DFT results

Formula & Space group & System & Method & Remark & Result & experiment \\
\hline
Mg2Cd4ZnSe7 & R3m & neutral vacant cadmium site (site 3 of 4), periodic cell with 42 atoms & DFT (r2SCAN) & doubtful: the moment doesn't fit the electron count, so bands are partly filled on this k-mesh & cell spin magnetic moment 1.749 Bohr magnetons; largest on-site spin moment 0.408 Bohr magnetons & - \\
Ta2TiO6 & P42/mnm & neutral Ti vacancy, 36-atom cell & r2SCAN+rVV10 & - & D(E) averaged from about 0.4 eV below to about 0.4 eV above EF 0.215 states/eV per atom; spin polarization near the Fermi level 52.65 %; cell spin magnetic moment 3.99 Bohr magnetons; largest on-site spin moment 0.856 Bohr magnetons & - \\
MgZn6Se5Te2 & R3m & - & hybrid DFT (HSE06) & - & theoretical widest gap in the density of states around EF 1.245 eV; theoretical energy gap between occupied and unoccupied states 1.245 eV & - \\
Pd4Au4Ag(100) surface & I4/mmm & film thickness 12.7 Å & rev-vdW-DF2 & doubtful: it includes the strain energy of another functional's geometry & specific surface energy 1.66 J m⁻² & - \\
Sc5GeSe5(100) surface & C2/m & film thickness 5.7 Å & HSE03 & - & theoretical band gap 0.00 eV & - \\
Ti2Bi & I4/mmm & (100) surface, 4.1 Å film & DFT (PBEsol) & - & D(E) averaged from about 0.2 eV below to about 0.2 eV above EF 1.934 states/eV per atom & - \\
GeSb2Te4 & R3m & Na substituting for Ge, 1 in 7 & r2SCAN+rVV10 & - & unit-cell edge length a 4.232 Å; c 42.77 Å; mean dopant–neighbour distance over the 3 closest atoms 3.076 Å; change in average atomic volume 0.018 % & - \\
FrLiMgTe2(100) surface & I-4m2 & film thickness 13.9 Å & DFT (PBEsol) & - & electron affinity χ 2.86 eV & - \\
Sn2Ge4Te7 & R-3m & indium substitutional on germanium (site 2 of 2), on 1 of 16 sublattice sites & rVV10 & - & D(E) averaged from about 0.4 eV below to about 0.4 eV above EF 0.471 states/eV per atom & - \\
chalcopyrite MgSiP2 & - & hafnium substitutional on magnesium, on 1 of 10 sublattice sites & DFT (PBEsol) & - & substitution energy E_sub 1.68 eV & - \\
rutile MgF2 & - & - & SevenNet-l3i5 (machine-learned potential) & - & volume 11.3 A^3/atom & volume = 10.73 Å³/atom (diffraction) \\
YScO4(010) surface & Cm & film thickness 5.3 Å & hybrid DFT (HSE06) & - & specific surface energy 1.36 J m⁻² & - \\
Zr3VC2 & P63/mmc & neutral Zr interstitial, 36-atom cell & hybrid DFT (HSE06) & not the ground state & D(E) averaged from about 0.4 eV below to about 0.4 eV above EF 0.358 states/eV per atom; spin polarization near the Fermi level -6.67 %; cell spin magnetic moment 9.989 Bohr magnetons; largest on-site spin moment 2.280 Bohr magnetons & - \\
MoFe4 & I4/m & neutral Fe-on-Mo antisite, 25-atom cell & PBEsol+DMFT & - & largest persistent d-electron local moment in the paramagnet 1.685 Bohr magnetons; largest unscreened (instantaneous) d-shell local moment 2.318 Bohr magnetons & - \\
YScPt2 & Fm-3m & manganese substitutional on scandium, on 1 of 8 sublattice sites & PBEsol+DMFT & - & largest persistent d-electron local moment in the paramagnet 3.972 Bohr magnetons; largest unscreened (instantaneous) d-shell local moment 4.039 Bohr magnetons & - \\
PdPt3Te3Se5 & R3 & - & DFT (PBEsol) & - & formation energy -0.28 eV per atom & - \\